Computed values

Sc2In3GaN6 (C2/m) / PET-OMAD-S (machine-learned potential) / Hill-averaged shear modulus G<sub>H</sub>: 107.8 GPa / Young's modulus E in the Hill approximation: 269.6 GPa / Poisson's ratio ν<sub>H</sub> in the Hill approximation: 0.251 / polycrystalline longitudinal sound velocity: 6.805 km s⁻¹ / aggregate shear-wave velocity V<sub>S</sub>: 3.925 km s⁻¹ / elastic-constant Debye temperature T<sub>D</sub>: 572.6 K
Co2 In1 Y2 (P4/mbm) / PET-OMat-S (machine-learned potential) / Hill-averaged shear modulus G<sub>H</sub>: 36.46 GPa / Young's modulus E in the Hill approximation: 94.39 GPa / elastic tensor component C<sub>11</sub>: 115.1 GPa / elastic tensor component C<sub>12</sub>: 42.48 GPa / elastic tensor component C<sub>13</sub>: 66.65 GPa / elastic tensor component C<sub>33</sub>: 110.8 GPa
Cu1 Ni4 Pt4 (I4/mmm) / EAM (force field) / Hill-averaged shear modulus G<sub>H</sub>: 54.79 GPa / Young's modulus E in the Hill approximation: 150.8 GPa / elastic tensor component C<sub>11</sub>: 296.3 GPa / elastic tensor component C<sub>12</sub>: 133.0 GPa / elastic tensor component C<sub>13</sub>: 180.1 GPa / elastic tensor component C<sub>33</sub>: 241.0 GPa
C7 Si5 Ti2 (R3m) / DFT-PBEsol / Hill-averaged shear modulus G<sub>H</sub>: 87.26 GPa / Young's modulus E in the Hill approximation: 228.9 GPa / elastic tensor component C<sub>11</sub>: 399.2 GPa / elastic tensor component C<sub>12</sub>: 114.0 GPa
Cd1 Hg2 Te6 Zn3 (P31m) / Stillinger-Weber (force field) / Hill-averaged shear modulus G<sub>H</sub>: 18.16 GPa / Young's modulus E in the Hill approximation: 48.41 GPa / maximum zone-centre vibrational frequency of the computational cell: 265.7 cm⁻¹ / energy of mixing ΔE<sub>mix</sub> (reference states: CdZnTe<sub>2</sub> and HgZnTe<sub>2</sub>, both in space group P3m1): -0.031 meV/atom / Poisson's ratio ν<sub>H</sub> in the Hill approximation: 0.333 / polycrystalline longitudinal sound velocity: 3.312 km s⁻¹
Cu2Al2SeTe3 (C2) / DFT-PBEsol / Hill-averaged shear modulus G<sub>H</sub>: 26.22 GPa / Young's modulus E in the Hill approximation: 68.81 GPa / Poisson's ratio ν<sub>H</sub> in the Hill approximation: 0.312
Al3 Co2 Nb1 (P4/mmm) / SevenNet-l3i5 (machine-learned potential) / Hill-averaged shear modulus G<sub>H</sub>: 56.92 GPa / Young's modulus E in the Hill approximation: 153.1 GPa / elastic tensor component C<sub>11</sub>: 211.8 GPa / elastic tensor component C<sub>12</sub>: 161.1 GPa / elastic tensor component C<sub>13</sub>: 142.5 GPa / elastic tensor component C<sub>33</sub>: 179.3 GPa
Ag1 In1 Se4 Si1 (I-4) / DFT-PBEsol / Hill-averaged shear modulus G<sub>H</sub>: 19.18 GPa / Young's modulus E in the Hill approximation: 48.67 GPa / elastic tensor component C<sub>11</sub>: 52.09 GPa / elastic tensor component C<sub>12</sub>: 27.54 GPa
In1 Pd2 Th2 (P4/mbm) / PET-MAD-S 1.6 (machine-learned potential) / Hill-averaged shear modulus G<sub>H</sub>: 31.63 GPa / Young's modulus E in the Hill approximation: 86.27 GPa / elastic tensor component C<sub>11</sub>: 139.2 GPa / elastic tensor component C<sub>12</sub>: 84.02 GPa / elastic tensor component C<sub>13</sub>: 92.80 GPa / elastic tensor component C<sub>33</sub>: 133.1 GPa
ordered Zn<sub>0.625</sub>Cd<sub>0.375</sub>Te (P1) / bond-order (force field) / Hill-averaged shear modulus G<sub>H</sub>: 7.23 GPa / Young's modulus E in the Hill approximation: 20.16 GPa / maximum zone-centre vibrational frequency of the computational cell: 257.4 cm⁻¹ / energy of mixing ΔE<sub>mix</sub> (reference states: ZnTe and CdTe, both in space group I4/m): 23.34 meV/atom / Poisson's ratio ν<sub>H</sub> in the Hill approximation: 0.393 / polycrystalline longitudinal sound velocity: 2.952 km s⁻¹
As1 In3 P2 (Pmn2<sub>1</sub>) / DFT-PBEsol / Hill-averaged shear modulus G<sub>H</sub>: 30.33 GPa / Young's modulus E in the Hill approximation: 78.43 GPa / Poisson's ratio ν<sub>H</sub> in the Hill approximation: 0.293 / empirically estimated Vickers hardness: 4.580 GPa / polycrystalline longitudinal sound velocity: 4.518 km s⁻¹
C4 Hf2 Mo1 N4 Ta2 Zr3 (C2/m) / PET-MAD-S 1.6 (machine-learned potential) / Hill-averaged shear modulus G<sub>H</sub>: 142.3 GPa / Young's modulus E in the Hill approximation: 354.4 GPa / maximum zone-centre vibrational frequency of the computational cell: 634.7 cm⁻¹ / Poisson's ratio ν<sub>H</sub> in the Hill approximation: 0.245 / polycrystalline longitudinal sound velocity: 6.327 km s⁻¹ / aggregate shear-wave velocity V<sub>S</sub>: 3.675 km s⁻¹
SrSn2Se3 (Pmc21) / DFT-PBEsol / Hill-averaged shear modulus G<sub>H</sub>: 18.94 GPa / Young's modulus E in the Hill approximation: 49.07 GPa / Poisson's ratio ν<sub>H</sub> in the Hill approximation: 0.295 / polycrystalline longitudinal sound velocity: 3.385 km s⁻¹ / aggregate shear-wave velocity V<sub>S</sub>: 1.825 km s⁻¹
As1 Mo3 (Pm-3n) / SevenNet-0 (machine-learned potential) / Hill-averaged shear modulus G<sub>H</sub>: 56.81 GPa / Young's modulus E in the Hill approximation: 157.1 GPa / elastic tensor component C<sub>11</sub>: 357.0 GPa / elastic tensor component C<sub>12</sub>: 155.5 GPa / elastic tensor component C<sub>44</sub>: 37.94 GPa / Poisson's ratio ν<sub>H</sub> in the Hill approximation: 0.382
Ba1 O3 Pt1 Sr1 (C2/m) / MACE-MPA-0 (machine-learned potential) / Hill-averaged shear modulus G<sub>H</sub>: 42.09 GPa / Young's modulus E in the Hill approximation: 109.2 GPa / Poisson's ratio ν<sub>H</sub> in the Hill approximation: 0.297 / polycrystalline longitudinal sound velocity: 4.368 km s⁻¹ / aggregate shear-wave velocity V<sub>S</sub>: 2.345 km s⁻¹ / elastic-constant Debye temperature T<sub>D</sub>: 303.7 K
Ag2 Al1 Co3 (C2/m) / EAM (force field) / Hill-averaged shear modulus G<sub>H</sub>: 42.88 GPa / Young's modulus E in the Hill approximation: 116.8 GPa / Poisson's ratio ν<sub>H</sub> in the Hill approximation: 0.361 / polycrystalline longitudinal sound velocity: 4.911 km s⁻¹ / aggregate shear-wave velocity V<sub>S</sub>: 2.287 km s⁻¹ / elastic-constant Debye temperature T<sub>D</sub>: 316.9 K
Br2 Cs1 I1 Pb1 (Cmc2<sub>1</sub>) / PET-OMAD-S (machine-learned potential) / Hill-averaged shear modulus G<sub>H</sub>: 5.31 GPa / Young's modulus E in the Hill approximation: 14.24 GPa / maximum zone-centre vibrational frequency of the computational cell: 136.0 cm⁻¹ / energy of mixing ΔE<sub>mix</sub> (reference states: CsPbI<sub>3</sub> and CsPbBr<sub>3</sub>, both in space group Cmcm): 3.104 meV/atom / Poisson's ratio ν<sub>H</sub> in the Hill approximation: 0.340 / polycrystalline longitudinal sound velocity: 2.045 km s⁻¹
Al4 Cu3 Ti7 (P4mm) / MACE-MPA-0 (machine-learned potential) / Hill-averaged shear modulus G<sub>H</sub>: 54.40 GPa / Young's modulus E in the Hill approximation: 142.4 GPa / elastic tensor component C<sub>11</sub>: 181.7 GPa / elastic tensor component C<sub>12</sub>: 78.82 GPa / elastic tensor component C<sub>13</sub>: 108.5 GPa / elastic tensor component C<sub>33</sub>: 161.4 GPa
Hf2ZrCo3 (P4/mmm) / DFT (r2SCAN) (remark: doubtful) / Hill-averaged shear modulus G<sub>H</sub>: 78.51 GPa / Young's modulus E in the Hill approximation: 199.4 GPa / elastic tensor component C<sub>11</sub>: 251.0 GPa / elastic tensor component C<sub>12</sub>: 92.17 GPa / elastic tensor component C<sub>13</sub>: 88.40 GPa / elastic tensor component C<sub>33</sub>: 262.7 GPa
S1 Te1 (C2) / rVV10 (remark: doubtful: it relaxed to a cell whose proportions differ from the given one's by over 8%) / Hill-averaged shear modulus G<sub>H</sub>: 12.18 GPa / Young's modulus E in the Hill approximation: 31.22 GPa / mixing energy relative to S and Te in the P3221 structure: 14.02 meV/atom / Poisson's ratio ν<sub>H</sub> in the Hill approximation: 0.282
Al1 In1 Pd1 Pt5 (Immm) / SevenNet-0 (machine-learned potential) / Hill-averaged shear modulus G<sub>H</sub>: 48.27 GPa / Young's modulus E in the Hill approximation: 134.4 GPa / maximum zone-centre vibrational frequency of the computational cell: 176.9 cm⁻¹ / energy of mixing ΔE<sub>mix</sub> (reference states: Pd<sub>6</sub>AlIn and Pt<sub>6</sub>AlIn, both in space group Fm-3m): -16.79 meV/atom / Poisson's ratio ν<sub>H</sub> in the Hill approximation: 0.392 / polycrystalline longitudinal sound velocity: 4.128 km s⁻¹
chalcopyrite AgGaSe<sub>2</sub> / DFT (r2SCAN) / Hill-averaged shear modulus G<sub>H</sub>: 17.64 GPa / Young's modulus E in the Hill approximation: 48.08 GPa / elastic tensor component C<sub>11</sub>: 77.69 GPa / elastic tensor component C<sub>12</sub>: 49.91 GPa / elastic tensor component C<sub>13</sub>: 50.50 GPa / elastic tensor component C<sub>33</sub>: 68.00 GPa; vs experiment: C11 = 80.1 GPa (inelastic neutron scattering), C12 = 51.6 GPa (inelastic neutron scattering), C13 = 52.6 GPa (inelastic neutron scattering), C33 = 70.7 GPa (inelastic neutron scattering)
WC-type ZrSe (P-6m2) / DFT-PBEsol / Hill-averaged shear modulus G<sub>H</sub>: 80.55 GPa / Young's modulus E in the Hill approximation: 200.6 GPa / elastic tensor component C<sub>11</sub>: 190.8 GPa / elastic tensor component C<sub>12</sub>: 78.70 GPa / elastic tensor component C<sub>13</sub>: 102.3 GPa / elastic tensor component C<sub>33</sub>: 251.7 GPa
Lu2 S2 Te1 (Immm) / DFT-PBEsol (remark: doubtful: it relaxed to a cell whose proportions differ from the given one's by over 8%) / Hill-averaged shear modulus G<sub>H</sub>: 28.00 GPa / Young's modulus E in the Hill approximation: 70.98 GPa / Poisson's ratio ν<sub>H</sub> in the Hill approximation: 0.268 / polycrystalline longitudinal sound velocity: 3.655 km s⁻¹ / aggregate shear-wave velocity V<sub>S</sub>: 2.059 km s⁻¹ / elastic-constant Debye temperature T<sub>D</sub>: 226.7 K
N1 Sc2 Sn2 Ti2 (I4/mmm) / MACE-MPA-0 (machine-learned potential) / Hill-averaged shear modulus G<sub>H</sub>: 42.99 GPa / Young's modulus E in the Hill approximation: 106.5 GPa / elastic tensor component C<sub>11</sub>: 133.3 GPa / elastic tensor component C<sub>12</sub>: 54.37 GPa / elastic tensor component C<sub>13</sub>: 24.48 GPa / elastic tensor component C<sub>33</sub>: 138.5 GPa
ordered BaSe<sub>0.4</sub>S<sub>0.4</sub>Te<sub>0.2</sub> (Cm) / PET-OMAD-S (machine-learned potential) / Hill-averaged shear modulus G<sub>H</sub>: 20.87 GPa / Young's modulus E in the Hill approximation: 53.02 GPa / maximum zone-centre vibrational frequency of the computational cell: 186.1 cm⁻¹ / energy of mixing ΔE<sub>mix</sub> (reference states: Ba<sub>5</sub>Se<sub>4</sub>Te and Ba<sub>5</sub>S<sub>4</sub>Te, both in space group I4/m): 3.020 meV/atom / Poisson's ratio ν<sub>H</sub> in the Hill approximation: 0.270 / polycrystalline longitudinal sound velocity: 3.685 km s⁻¹
MgCd3SSe3 (Cm) / PET-MAD-S 1.6 (machine-learned potential) / Hill-averaged shear modulus G<sub>H</sub>: 16.54 GPa / Young's modulus E in the Hill approximation: 44.77 GPa / Poisson's ratio ν<sub>H</sub> in the Hill approximation: 0.354 / polycrystalline longitudinal sound velocity: 3.900 km s⁻¹ / aggregate shear-wave velocity V<sub>S</sub>: 1.855 km s⁻¹ / elastic-constant Debye temperature T<sub>D</sub>: 206.5 K
Co1 Mn5 (Cmmm) / SevenNet-l3i5 (machine-learned potential) / Hill-averaged shear modulus G<sub>H</sub>: 119.9 GPa / Young's modulus E in the Hill approximation: 318.3 GPa / Poisson's ratio ν<sub>H</sub> in the Hill approximation: 0.328 / polycrystalline longitudinal sound velocity: 7.363 km s⁻¹ / aggregate shear-wave velocity V<sub>S</sub>: 3.727 km s⁻¹ / elastic-constant Debye temperature T<sub>D</sub>: 564.5 K
Pd2Ni5 (R-3m) / MACE-MPA-0 (machine-learned potential) / Hill-averaged shear modulus G<sub>H</sub>: 82.80 GPa / Young's modulus E in the Hill approximation: 217.7 GPa / elastic tensor component C<sub>11</sub>: 324.7 GPa / elastic tensor component C<sub>12</sub>: 144.0 GPa / elastic tensor component C<sub>13</sub>: 119.6 GPa / elastic tensor component C<sub>33</sub>: 341.9 GPa
Mg2 Sc1 Sn3 (Cmmm) / PET-OMat-S (machine-learned potential) / Hill-averaged shear modulus G<sub>H</sub>: 15.43 GPa / Young's modulus E in the Hill approximation: 42.34 GPa / Poisson's ratio ν<sub>H</sub> in the Hill approximation: 0.372 / polycrystalline longitudinal sound velocity: 3.773 km s⁻¹ / aggregate shear-wave velocity V<sub>S</sub>: 1.700 km s⁻¹ / elastic-constant Debye temperature T<sub>D</sub>: 199.8 K
Hf3Co2CuAu2 (Ama2) / PET-OMat-S (machine-learned potential) / Hill-averaged shear modulus G<sub>H</sub>: 54.57 GPa / Young's modulus E in the Hill approximation: 145.8 GPa / maximum zone-centre vibrational frequency of the computational cell: 213.3 cm⁻¹ / energy of mixing ΔE<sub>mix</sub> (reference states: Hf<sub>3</sub>Co<sub>2</sub>Au<sub>3</sub> and Hf<sub>3</sub>Co<sub>2</sub>Cu<sub>3</sub>, both in space group P-62m): -7.984 meV/atom / Poisson's ratio ν<sub>H</sub> in the Hill approximation: 0.336 / polycrystalline longitudinal sound velocity: 3.980 km s⁻¹
ordered Hg<sub>0.2</sub>Zn<sub>0.8</sub>S<sub>0.2</sub>Te<sub>0.8</sub> (Imm2) / MACE-MPA-0 (machine-learned potential) / Hill-averaged shear modulus G<sub>H</sub>: 19.60 GPa / Young's modulus E in the Hill approximation: 51.29 GPa / Poisson's ratio ν<sub>H</sub> in the Hill approximation: 0.308 / polycrystalline longitudinal sound velocity: 3.510 km s⁻¹ / aggregate shear-wave velocity V<sub>S</sub>: 1.849 km s⁻¹ / elastic-constant Debye temperature T<sub>D</sub>: 200.1 K